Computed values

Measurements on CrAs (Pnma) find a band gap of 0 eV (a metal, no gap). We ran DFT-HSE06 on CrAs [I41md] and found that its calculated bandgap energy is 0.00 eV. We ran HSE06+D3(BJ) on TaS2 [R-3m] (-1% uniaxial strain along [11-20]) and found that its calculated bandgap energy is 0.00 eV. When Hg2MgZnSe4 [Ama2] is calculated with TPSSh, the calculated bandgap energy is 0.87 eV. When AlGa<sub>2</sub>BiN<sub>4</sub> [I-4] is calculated with DFT-PBEsol, the calculated bandgap energy is 0.41 eV. We ran TASK on Sn<sub>2</sub>TaS<sub>2</sub>Se<sub>4</sub> [C2/m] (+1.5% shear strain between [010] and [100]) and found that its calculated bandgap energy is 0.00 eV. We ran LDA+U on RuO<sub>4</sub> [I-42m] and found that its calculated bandgap energy is 1.87 eV. We ran DFT-PBEsol on La<sub>2</sub>BaO<sub>2</sub> [I4/mmm] (+2% biaxial strain in the (110) plane) and found that its calculated bandgap energy is 0.00 eV. When CoI<sub>3</sub> [C2/m] is calculated with DFT-HSE06, the calculated bandgap energy is 1.61 eV. When Ti<sub>2</sub>HfBa<sub>3</sub>O<sub>9</sub> [Amm2] (-2.25% biaxial strain in the (010) plane, other dimensions held) is calculated with DFT-HSE06, the calculated bandgap energy is 3.93 eV. Experiment gives C18H12 (C2/c) at ambient pressure an optical gap of 3.3 eV (20 K, transmission EELS). When chrysene (C<sub>18</sub>H<sub>12</sub>) (at 2 GPa) is calculated with DFT (LDA), the calculated bandgap energy is 2.19 eV. We ran DFT-HSE06 on Ga<sub>5</sub>In<sub>2</sub>Sb<sub>7</sub> [R3m] and found that its calculated bandgap energy is 0.28 eV. When unstrained Nb (Im-3m) is measured, the band gap is 0 eV (a metal, no gap). We ran DFT-HSE06 on Nb [Im-3m] (-3% uniaxial strain along [001]) and found that its calculated bandgap energy is 0.00 eV.